DFT results

formula & symmetry & case & theory & remark & volume per atom [A^3/atom] & lab value \\
\hline
K2CoF2Br2 & C2/m, monoclinic & - & DFT-HSE06 & - & 23.3 & - \\
In2SnSe & I-42d, tetragonal & - & r2SCAN+D3(BJ) & - & 32.6 & - \\
B2 CoFe & Pm-3m & - & EAM (force field) & - & 11.4 & volume = 11.66 Å³/atom (diffraction) \\
Ga4AlBSb6 & P3m1, trigonal & - & DFT-r2SCAN & - & 27.2 & - \\
tetragonal germanium(IV) oxide & - & uniaxial strain ∥ [110]: +0.8% & DFT-PBEsol & - & 9.5 & unstrained GeO2 (P42/mnm): volume = 9.21 Å³/atom (diffraction) \\
cadmium dibromide (CdBr2) & R-3m, rhombohedral & - & r2SCAN+D4 & - & 29.3 & - \\
RhSn2 & Fm-3m & -2% biaxial strain in the (001) plane & DFT-HSE06 & - & 20.7 & unstrained RhSn2 (I4/mcm): volume = 19.37 Å³/atom (diffraction) \\
KNa2ZnH5 & Immm, orthorhombic & -1% biaxial strain parallel to (001) & WC & - & 12.7 & - \\
Rh2CdLi3 & Cmmm & - & DFT-r2SCAN & - & 14.5 & - \\
AlHfBi & P4/nmm, tetragonal & - & vdW-DF2 & - & 25.6 & - \\
Ac2Lu2Te3S3 & Cm, monoclinic & - & DFT-r2SCAN & - & 29.6 & - \\
In3Al2P3N2 & R3m, rhombohedral & - & DFT-PBEsol & - & 19.0 & - \\
β-mercury(II) sulfide & - & +3% biaxial strain parallel to (001) & PET-OMAD-S+D3(BJ) (machine-learned potential) & - & 24.7 & unstrained HgS (F-43m): volume = 25.05 Å³/atom (diffraction) \\
Hg3Zn2Te5 & I-4m2, tetragonal & uniaxial strain ∥ [001]: +1.2% & DFT (LDA) & - & 31.3 & - \\
Be2Ge2P3Sb & C2, monoclinic & - & DFT-PBEsol & - & 18.9 & - \\
LaAuInGe2 & I-4m2, tetragonal & - & r2SCAN+D3(BJ)-ATM & - & 22.1 & - \\
HfAu2Cu & P4/mmm, tetragonal & - & AM05 & - & 16.3 & - \\
zirconium orthogermanate (ZrGeO4) & I4_1/amd, tetragonal & -0.5% biaxial strain parallel to (001) & optPBE-vdW & - & 12.1 & unstrained ZrGeO4 (I41/a): volume = 10.41 Å³/atom (diffraction) \\
MnInNO & Pmc2_1, orthorhombic & - & DFT-r2SCAN & not the ground state & 14.5 & - \\
NaLi2BrI2 & I4/mmm, tetragonal & at a pressure of 4 GPa & AM05 & - & 23.2 & - \\
Fe3Ga2Al & P4/mmm, tetragonal & - & PET-OMat-S (machine-learned potential) & - & 12.0 & - \\
WMo3 & P4/nmm, tetragonal & - & DFT (LDA) & - & 15.2 & - \\
RbLi2CuSe2 & I4mm, tetragonal & - & PBEsol+D3 & - & 23.7 & - \\
Ba4SiGeS4Se4 & Pm, monoclinic & uniaxial strain ∥ [010]: +1.5% & DFT-r2SCAN & - & 29.6 & - \\
InGa5P3Bi3 & P3m1 & - & DFT-PBEsol & - & 26.3 & - \\
Au2CdPbS2Se2 & Fmm2, orthorhombic & - & PET-OMAD-S (machine-learned potential) & - & 26.1 & - \\
KBrF & I4/mmm, tetragonal & - & DFT-PBEsol & - & 23.5 & - \\
Zr3TiTa4Si4 & I4mm, tetragonal & - & DFT-HSE06 & - & 17.7 & - \\
LuNi2P2 & P-3m1, trigonal & - & DFT-r2SCAN & - & 15.0 & - \\
Ca2PbSnO6 & P2_1/c, monoclinic & - & DFT-r2SCAN & - & 13.0 & - \\
TiSnTe & P4/nmm, tetragonal & - & AM05 & - & 21.6 & - \\
IrSnSe4 & C2/m, monoclinic & -0.8% biaxial strain parallel to (100) & HSE06+D3(BJ) & - & 21.4 & - \\